Calculated properties

## kesterite AZTS
the study of doping limits (r²SCAN+rVV10, against HSE06's band edges) results
p-type Fermi-level pinning energy above the valence-band maximum: 0.18 eV
depth of the n-type pinning level below the bottom of the conduction band: 0.26 eV

## Pr2Ni2Sn in Immm, #71
r2SCAN meta-GGA results
theoretical density: 7.89 g/cc
decomposition energy (negative if stable): 48 meV atom⁻¹
total DOS at the Fermi energy: 0.66 per eV per atom

## C: diamond with 1 C and 3 H added, in charge state +1, structure c84d30
PBEsol results
energy change from the start: -0.54 eV

## (101) LiZn4Po5 surface in I-4, #82
r²SCAN+rVV10 results
surface energy γ: 0.31 J/m2

## rocksalt lanthanum mononitride in Fm-3m, #225
GGA-PBE results
cell volume per atom: 18.7 Å3/atom
experimental value: volume 18.30 Å³/atom (diffraction)

## La2Pt2InSnGe2 in Immm, #71
r2SCAN meta-GGA results
cell volume per atom: 22.9 Å3/atom

## NaB5C in P4mm, #99, point defect H_i
the study of a defect (r²SCAN, against HSE06's band edges) results
formation energy of the defect with the Fermi level at mid-gap, under growth conditions that favour it: 2.43 eV

## CaY2CF4 in R3m, #160
r2SCAN meta-GGA results
cell volume per atom: 15.5 Å3/atom